First-principles data

Compound	Symmetry	System	measured	Theory	Remark	Result
wurtzite magnesium telluride	-	Bi_Te center, -0.5% (0001) epitaxial strain, dopant fraction 1/18	-	PBE	-	substitution energy E_sub 2.67 eV
magnesium metaniobate	#113	(1 0 0) slab, 4.8-Å-thick slab	-	SevenNet-l3i5 (machine-learned potential)	-	surface energy 0.71 J/m^2
lithium silver fluoride (LiAgF2)	#31	(1 0 0) slab, 6.3-Å-thick slab	-	PBEsol	doubtful: it includes the strain energy of another functional's geometry	surface energy 0.43 J/m^2
intermetallic TaWMo	-	(010)-oriented film, ~14 Å thick, indexed on the ordered crystal's axes	-	PBE	-	unit-cell edge length a 3.212 Å; length of lattice vector b 4.588 Å; avg. NN distance r_NN 2.721 Å; thickness t measured between outermost atomic centres 11.21 Å
Al2NP	P3m1	(11-20) surface, 6.9 Å film	-	HSE06	-	calculated smallest direct gap 2.399 eV
indium gallium aluminum nitride (In2GaAlN4)	#121	V_N^{0} center, relative to the pure elements, supercell of 32 atoms	-	PET-OMat-S+D3(BJ) (machine-learned potential)	-	defect formation enthalpy ΔH_f 2.17 eV
barium strontium sulfide (Ba3SrS6)	#44	-	-	PBEsol	-	heat of formation -1.70 eV per atom
orthorhombic nickel monogermanide	#62	(1 0 0) slab, 10.6-Å-thick slab	-	PBEsol	-	avg. NN distance r_NN 2.342 Å; separation of the film's two opposite outermost atomic planes 9.882 Å; shortest interatomic distance 2.304 Å
rucklidgeite (PbBi2Te4)	R-3m	sheet, 2 layers	-	vdW-DF-cx	-	CBM depth below vacuum 4.52 eV
barium silicide	#191	V_Si^{0} center, 36-site supercell	-	PBEsol	-	average displacement of first-nearest-neighbor atoms away from the defect site -0.090 Å; maximum displacement of a host atom from its unrelaxed position 0.090 Å
hafnium monosilicide	#194	(10-10) slab, 12.8-Å-thick slab	-	PW91	-	calculated bandgap 0.00 eV
carborundum	#12	V_Si^{0} center (3-fold site), Si-rich case, periodic cell with 48 atoms	-	MACE-MPA-0 (machine-learned potential)	-	defect formation enthalpy ΔH_f 1.46 eV
pyrite-type nickel diarsenide	-	(0 0 1) slab, 11.6-Å-thick slab	-	r²SCAN	-	work function φ 4.90 eV
cassiterite (tin(IV) oxide)	-	-	volume = 11.97 Å³/atom (diffraction)	r²SCAN	-	volume per atom 12.1 Å3/atom
Bi4SeTe5	-	neutral Bi vacancy (next to 2 Se and 4 Te) in a sheet, 20-atom cell	-	HSE06+D3(BJ)	doubtful: the cell, or its vacuum, may be too small for this result	CBM depth below vacuum 5.56 eV
intermetallic MnZn	#221	(1 1 0) slab, 8.3-Å-thick slab	-	PBE	-	work function φ 4.65 eV